At the HSEsol level, the (11-20) surface of NaYF4 (space group R-3m) (5.7 Å film) shows a calculated smallest direct gap of 7.977 eV.
At the DFT (PBE) level, the (11-20) surface of CoAg (space group R-3m) (9.5 Å film) shows a density of states within about 0.2 eV of the Fermi level of 1.096 states/eV per atom, a spin polarisation near the Fermi level of -69.47 % and a largest spin moment on one atom of 1.877 μB.
According to DFT (PBEsol), In3P2As (space group Cm) has a calculated band gap of 0.29 eV.
At the HSE06 hybrid DFT level, O-site N (site 2 of 4) in NiO8ICl (space group R3) (site fraction 1/24) shows a calculated widest gap near the Fermi level of 2.482 eV, a calculated gap between filled and empty levels of 2.482 eV, a net spin moment of the cell of 7 μB and a largest spin moment on one atom of 1.725 μB.
According to r2SCAN meta-GGA, Sc3Al2N5 (space group C2/m) has a formation energy of -1.82 eV per atom.
At the optB88-vdW level, 3C-SiC (110) (6.2-Å-thick slab passivated with hydrogen) (remark: doubtful: it includes the strain energy of another functional's geometry) shows a surface energy relative to the bulk and H2 molecules of 0.034 J/m².
At the DFT (PBE) level, Si substituting for B in CaB2PtO6 (space group R-3) (25% Si) shows a lattice constant a of 4.947 Å, a lattice constant c of 16.10 Å, a mean distance from the doped site to its 3 nearest neighbours of 1.626 Å and a change in volume per atom of 3.617 %.
At the LAK level, Pb2STe (space group R-3m) (remark: doubtful: it includes the strain energy of another functional's geometry) shows a formation energy of -0.60 eV per atom.
According to SevenNet-0 (machine-learned potential), the (10-10) surface of hcp Co (space group P63/mmc) (10.6 Å film) has a surface energy of 1.98 J/m². Experiment gives Co (β (HCP), P63/mmc) a mean surface energy of 2.1 J/m².
At the DFT (PBEsol) level, Ti-site Zr in TiWCN (space group P3m1) (with 11.1% zirconium) (remark: doubtful) shows a net spin moment of the cell of 3.124 μB.
According to DFT (PBEsol), Cr substituting for Ni in RbNiCl3 (space group P63/mmc) (1 in 6) has a lattice constant a of 6.889 Å, a lattice constant c of 5.785 Å, a mean distance from the doped site to its 6 nearest neighbours of 2.329 Å and a change in volume per atom of -0.296 %.
According to DFT (PBE), Al5P4As (11-20) (space group R3m) (film thickness 5.9 Å) has a mean distance to the nearest neighbour of 2.364 Å, a distance between the film's outermost nuclei of 4.556 Å and a shortest distance between two atoms of 2.332 Å.
At the DFT (PBEsol) level, N substituting for O (6-fold site) in Sr2HfZrO6 (space group I4/m) (1 in 24) shows a net spin moment of the cell of 1 μB and a largest spin moment on one atom of 0.509 μB.
At the r²SCAN+D3(BJ) level, BiSb3SeTe5 (space group Cm) shows a calculated widest gap near the Fermi level of 0.217 eV and a calculated gap between filled and empty levels of 0.217 eV.
At the DFT (PBE) level, BeFeNi2 (110) (space group P4/mmm) (film thickness 3.6 Å) shows a magnetic moment of 0.87 μB per atom.
According to DFT (PBEsol), In2Ga2PSb3 (space group Amm2) has a density of 5.447 g/cm³, a mean distance to the nearest neighbour of 2.583 Å, a lattice constant a of 4.354 Å, a lattice constant b of 8.660 Å, a lattice constant c of 12.38 Å and a mean distance from Ga to its 4 nearest neighbours of 2.603 Å.
According to PBE+D2, a sheet of MgSn3O4 (space group Pmm2) (2 layers) (remark: doubtful) has an ionization energy of 4.75 eV.
According to DFT (PBE), a slab model of the (11-20) surface of GaAlN2 (approximately 8 Å thick) has an electron affinity of 3.64 eV.
At the HSE06@PBE level, Pb2SSe (space group R-3m) shows a calculated widest gap near the Fermi level of 0.798 eV and a calculated gap between filled and empty levels of 0.798 eV. In the lab, PbS0.5Se0.5 (alloy, Fm-3m) shows a band gap of 0.33 eV (300 K).
According to PET-OMat-S+D3(BJ) (machine-learned potential), Cu3TaSe2S2 (space group Cmm2) has a volume of 20.6 Å³ per atom.
At the ADP (force field) level, ZrNb2 (010) (space group Fmmm) (film thickness 9.9 Å) shows a surface energy of 1.20 J/m².
According to DFT-LDA, the (001) surface of In (space group I-43d) (5.6 Å film) (remark: doubtful) has a work function of 4.13 eV. When In (I4/mmm) is measured, the work function is 4.06 eV (photoemission).
According to DFT (PBEsol), MgCuSe2 (100) (space group Pmn2_1) (film thickness 6.0 Å) has a density of states within about 0.2 eV of the Fermi level of 0.720 states/eV per atom.
According to DFT-LDA, the (100) surface of Ga4AlSb5 (space group Imm2) (4.3 Å film) has an ionization energy of 5.01 eV.
According to HSE06+D3(BJ), RbKH2 (space group R-3m) has a calculated smallest direct gap of 4.158 eV.
At the DFT (PBE) level, Pt3Pd2 (space group C2/m) (remark: doubtful) shows a density of states within about 0.4 eV of the Fermi level of 1.496 states/eV per atom.
At the DFT (PBEsol) level, cristobalite-type GeO2 (space group P4_12_12) shows a formation energy of -1.65 eV per atom. In the lab, GeO2 (phase not stated) shows a formation enthalpy of -580 kJ/mol (298 K).
At the DFT-LDA level, a slab model of the (100) surface of IrRh5 (film thickness ~13 Å, {111}-oriented with respect to the parent cubic axes, Cu in place of the outermost Rh) shows a work function of 5.13 eV.
At the DFT (PBE) level, InGaAlAs3 (010) (space group Imm2) (film thickness 10.4 Å) shows a surface energy of 0.57 J/m².
According to DFT (PBEsol), In5Sb4Bi (100) (space group Imm2) (film thickness 4.7 Å) has an ionization energy of 4.72 eV.
At the rVV10 level, a two-dimensional structure of WSeTe (space group P-3m1) (number of layers: 3) (remark: doubtful) shows an electron affinity of 4.25 eV.
According to DFT (PBEsol), SnPbS2 (110) (space group P4/mmm) (film thickness 5.9 Å) has an electron affinity of 3.02 eV.